crystal  space group  system  functional  remark  result  measured
LiSr2AuO4  P4/mmm  -  HSE03+SOC  -  θD from the mean sound velocity 368.9 K  -
Ag2SiSeTe2  Cmc21  -  GW (G0W0@r2SCAN)  -  computed Eg (direct) 1.397 eV  -
CaRhO6Cl  P312  -  SevenNet-0 (machine-learned potential)  -  formation enthalpy -0.6 eV/atom  -
NiPtBi2  P-3m1  -  DFT-HSE06  -  C13 90.63 GPa; C33 164.1 GPa; C44 42.42 GPa; Poisson's ratio (Voigt–Reuss–Hill average) 0.355; speed of sound (longitudinal, polycrystalline) 3.427 km s⁻¹; S-wave velocity of the polycrystalline material 1.625 km s⁻¹  -
Cs2LiInCl6  P-3m1  +0.75% uniaxial strain along [1-100]  r2SCAN+D3(BJ)-ATM  -  computed band-gap energy 4.2 eV  -
RuIrGeSi  P4mm  -  RPA@r2SCAN  -  formation enthalpy -0.3 eV/atom  -
Er2BiN2  I4/mmm  -  DFT-HSE06  -  total magnetic moment per atom 1.2 Bohr magnetons per atom  -
MgCu2SnTe3Se  Cm  -  DFT-HSE06  -  formation enthalpy -0.5 eV/atom  -
Zr2SnS2Se4  P3m1  -2.4% uniaxial strain along [11-20]  DFT (LDA)  -  strain energy Es 4.637 meV per atom; uniaxial stress (tension positive) -2.615 GPa  -
In4Ga3Sb3As4  R3m  -  MS1  doubtful: it includes the strain energy of another functional's geometry  formation enthalpy -0.2 eV/atom  -
K2Au2ICl3  Cm  -  DFT-r2SCAN  -  volume 36 Å^3/atom  -
ZrSiN2O  Cc  -  DFT-PBEsol  -  formation enthalpy -1.9 eV/atom  -
Hf3N  R-3c  -  BLYP  -  formation enthalpy -0.9 eV/atom  -
BaSr2La  P4/mmm  -  DFT-HSE06  doubtful: it includes the strain energy of another functional's geometry  formation enthalpy 0.1 eV/atom  -
SrCaAuAs  F-43m  -  PET-OMAD-S (machine-learned potential)  -  speed of sound (longitudinal, polycrystalline) 3.539 km s⁻¹; S-wave velocity of the polycrystalline material 1.975 km s⁻¹; θD from the mean sound velocity 224.8 K  -
Ca3SnS4  P4/mmm  -  PET-OMat-S (machine-learned potential)  -  volume 24 Å^3/atom  -
NbCdI4  C2/m  on the lattice of VCdI4  r2SCAN+D3(BJ)  doubtful: the cells may be in different spin or electronic states, so their differences needn't come from the stated change  lowest Γ-point phonon frequency excluding acoustic modes (imaginary reported as negative) 45.63 cm⁻¹  -
NaLiBaSnO4  I-4  -  r2SCAN+D3(BJ)  -  static k value 10  -
AgCr2BiF8  I422  -  DFT-HSE06  -  formation enthalpy -2.4 eV/atom  -
CsKTiF6  P312  on the lattice of CsKZrF6  r2SCAN+D3(BJ)  -  lowest Γ-point phonon frequency excluding acoustic modes (imaginary reported as negative) 22.49 cm⁻¹; mean electronic dielectric constant ε∞ 1.919; long-wavelength refractive index n∞ averaged over polarisation directions 1.385; double refraction (ne − no) -0.022  -
GeSiO4  I41md  +2% uniaxial strain along [110]  DFT-HSE06  -  computed band-gap energy 5.2 eV  -
ZnCdHfO4  Amm2  -  DFT-HSE06  doubtful: it includes the strain energy of another functional's geometry  excess enthalpy over a mechanical mixture of Cmmm Zn2HfO4 and Cmmm Cd2HfO4 37.36 meV per atom  -
InAlBSb3  P3m1  -  DFT-PBEsol  -  computed band-gap energy 0.0 eV  -
CaWO4 (calcium tungstate)  P2/c  -1.6% biaxial strain in the (100) plane  DFT-r2SCAN  -  volume 12 Å^3/atom  unstrained CaWO4 (I41/a): volume = 13.03 Å³/atom (diffraction)
Li2TaNbO6  P1  -  DFT-HSE06  -  computed band-gap energy 5.4 eV  -
ordered Ni2Ge0.5Si0.5  P4/mmm  -  DFT (LDA)  -  formation enthalpy -0.3 eV/atom  -
CaMgAu2Ga  I-4m2  -  HSEsol  -  computed band-gap energy 0.0 eV  -
LaSeCl  Pmmn  -  rVV10  -  computed band-gap energy 2.2 eV  -
TaIr  Cmcm  -  DFT-r2SCAN  -  formation enthalpy -0.6 eV/atom  -
BaPb2O3  Imma  -  SevenNet-l3i5 (machine-learned potential)  -  volume 24 Å^3/atom  -
KCoS2  R3m  -  DFT-HSE06  -  lowest Γ-point phonon frequency excluding acoustic modes (imaginary reported as negative) 114.3 cm⁻¹  -
cubic perovskite RbVF3  -  -  DFT-r2SCAN  -  highest spin moment of any atom 2.422 Bohr magnetons  -